cubic CrIr3 (space group Pm-3m), +1.5% (110) biaxial strain, out-of-plane dimension fixed; LDA (VWN); net moment 0.3 μB/atom
tetragonal Cu2PdZn4 (space group I4/mmm); HSE06; calculated band gap 0.0 eV
tetragonal Au2ZnGeTe4 (space group I-4); BLYP; energy of formation -0.2 eV/atom
orthorhombic NbIr (space group Cmmm); r2SCAN; volume 16 Å³/atom; vs experimental value: NbIr (P4/mmm): volume 15.66 Å³/atom (diffraction)
trigonal GaAl2P3 (space group P3m1), at 2 GPa; WC+SOC; calculated smallest direct gap 2.124 eV
C40 CrSi2 (space group P6_222), -3% isotropic strain within the (0001) plane; HSE06; calculated smallest direct gap 1.742 eV; energy relative to the unstrained cell 34.32 meV/atom; mean in-plane stress, positive in tension -17.02 GPa; vs experimental value: unstrained CrSi2 (P6222): smallest direct gap 0.67 eV (optical absorption)
orthorhombic In2Ga3AsBi4 (space group Imm2), lattice fixed to that of In2Ga3AsSb4; r2SCAN; calculated band gap 0.0 eV
Rb2KTeH (space group P4/mmm), +2% uniaxial strain along [100]; r2SCAN (remark: without LO-TO splitting); top optical phonon 708 cm-1
orthorhombic AuCrO2 (space group Cmcm); PBEsol; energy of formation -1.3 eV/atom
rhombohedral NaCa2InBr6 (space group R3); r2SCANh; calculated band gap 4.2 eV
tetragonal TaAg2Ga3 (space group P4mm); MACE-MPA-0 (machine-learned potential); energy of formation 0.0 eV/atom
trigonal K3H2Br (space group P-3m1); r2SCAN0; calculated band gap 5.7 eV
Ga4SiO4 (space group I-4); HSE06; calculated smallest direct gap 2.500 eV
wurtzite BeO, +0.75% isotropic strain within the (11-20) plane; PBE0; calculated smallest direct gap 10.15 eV; vs experimental value: unstrained BeO (P63mc): band gap 10.59 eV (ground-state structure, not zinc-blende; at Γ)
cubic KNa2P (space group Fm-3m); LDA (remark: doubtful: it includes the strain energy of another functional's geometry); energy of formation -0.4 eV/atom
AlHf2Ti (space group P4/mmm), on the lattice of HgHf2Ti; HISS; calculated band gap 0.0 eV
hexagonal NiVP2 (space group P6_3/mmc); SevenNet-l3i5 (machine-learned potential); elastic constant C44 99.49 GPa; Poisson's ratio (Hill average) 0.358; longitudinal speed of sound in a polycrystal 7.224 km/s; transverse speed of sound in a polycrystal 3.400 km/s; elastic Debye temperature 483.8 K
orthorhombic Ca2PdPtGe6 (space group Amm2); PBEsol; bulk modulus 88 GPa
rhombohedral KSbTe2 (space group R3m); PET-OMat-S (machine-learned potential) (remark: without LO-TO splitting); top optical phonon 150 cm-1
AgIn2NiBiSb (space group C2), at 2 GPa; PBEsol+DMFT; largest lasting moment of a d shell in the paramagnet 0.051 μB; largest instantaneous moment of a d shell 0.961 μB; mass enhancement of the quasiparticles 1.128
tetragonal ordered HfTe0.25Se0.75 (space group I4mm); RPA@r2SCAN; energy of formation -1.0 eV/atom
triclinic Na2LiInBr4Cl2 (space group P1); r2SCAN; mean electronic relative permittivity 2.866; long-wavelength refractive index (mean over directions) 1.693
NiCN2 (space group R-3m); WC; largest spin moment on one atom 1.253 μB
YTiN2 (space group C2/m); vdW-DF3-opt1; density of states within about 0.4 eV of the Fermi level 0.332 states/eV per atom